Calculations on Ba2CaZrH2O4 (P4/mmm) with r2SCAN meta-GGA yield a formation energy of -2.57 eV per atom. Calculations on Cu4Pt5IrTe11I4 (C2/m, No. 12) with r2SCAN+rVV10 yield a magnetic moment of 0.00 μB per atom. Calculations on MnOs2 (P2/m, No. 10) with r2SCAN meta-GGA yield a largest atomic moment of 3.29 μB, a magnetisation of 0.00 T, a size of the spin polarisation at Fermi level of 0.00 % and a lead of parallel spins over the best other order of -215 meV per magnetic atom. Calculations on TlCa3InTe4 (P4/nmm, No. 129) with r2SCAN meta-GGA yield a formation energy of -1.32 eV per atom. With r2SCAN meta-GGA, we obtain for the Mo3N2 (10-15) surface (P63/mmc, No. 194) a surface energy of 2.71 J/m². Calculations on CsAcTa2O7 (P4/mmm) with HSE06 hybrid DFT yield a computed band gap of 3.93 eV. With r2SCAN meta-GGA, we obtain for Y6AlGe2S14 (P3, No. 143) a volume of 21.3 Å³ per atom. With r2SCAN meta-GGA, we obtain for Nd7ThRu8O24 (Pm, No. 6) a density of 8.26 g/cm³, an energy above competing phases of 76 meV/atom and a states at Fermi level of 0.34 per eV per atom. With r2SCAN meta-GGA, we obtain for the Fe13Ir3 (001) surface (P4/mmm, No. 123) a surface energy of 2.73 J/m². Calculations on Tl2Sr11Zn23O36 (Pm, No. 6) with HSE06 hybrid DFT yield a computed band gap with spin-orbit coupling of 2.65 eV, a density of 6.31 g/cm³ and an energy above competing phases of 68 meV/atom. Calculations on Ni3Pt7 (R-3m, No. 166) with r2SCAN meta-GGA (remark: the magnetic order is undecided) yield a magnetic moment of 0.41 μB per atom. When Yb (P63/mmc) is measured, the volume is 41.63 Å³/atom (diffraction). With r2SCAN meta-GGA, we obtain for Yb (Fm-3m) a volume of 34.1 Å³ per atom. Calculations on PbO (P4/nmm, No. 129) with r2SCAN meta-GGA yield an electronic permittivity by r2SCAN of 5.57. Calculations on PbTa2S4 (Pmc21, No. 26) with r2SCAN meta-GGA yield a density of 7.84 g/cm³, an energy above competing phases of 41 meV/atom, a cohesive energy of 5.46 eV/atom and a states at Fermi level of 0.12 per eV per atom. Calculations on Li3In5O9 (Cm, No. 8) with r2SCAN meta-GGA yield a bulk modulus of 114 GPa. Calculations on (As4S4)(S8)4 (C222) with r2SCAN+rVV10 yield a density of 2.25 g/cm³, an energy above competing phases of 33 meV/atom and a cohesive energy of 3.09 eV/atom. Calculations on the YPaO4 (0001) surface (R-3m, No. 166) with r2SCAN meta-GGA yield an adsorption energy of H2O by r2SCAN of -0.62 eV. With r2SCAN meta-GGA, we obtain for Ca3CrN3 (Cmcm, No. 63) a density of 3.30 g/cm³, an energy above competing phases of -53 meV/atom and a cohesive energy of 4.53 eV/atom. With r2SCAN meta-GGA, we obtain for PbB2O4 (P21/c, No. 14) a computed band gap of 4.14 eV. Calculations on CaSiTeO6 (P312, No. 149) with a hybrid's calculation of manganese's light (HSE06 ΔSCF on r2SCAN+U's structure, scaled to measurement) yield an energy of Mn²⁺'s emission of 2.45 eV. With r2SCAN meta-GGA, we obtain for Ta3Ru8Sn5 (P4/mmm, No. 123) a formation energy of -0.26 eV per atom. When Ge3N4 (γ, spinel, Fd-3m) is measured, the shear modulus is 141 GPa (nanoindentation). With r2SCAN meta-GGA, we obtain for Ge3N4 (P63/m, No. 176) a shear modulus of 76 GPa and a Young's modulus of 190 GPa. Calculations on a neutral vacancy on the S sublattice in BaPb2S3 (Immm, No. 71) with r2SCAN+rVV10 yield a change of the net moment by a vacancy of 0.00 μB. Experiment gives MgWO4 (P2/c) a band gap of 4.06 eV (wolframite, direct, optical absorption). Calculations on wolframite-type MgWO4 with HSE06 hybrid DFT yield a computed least direct gap of 4.94 eV.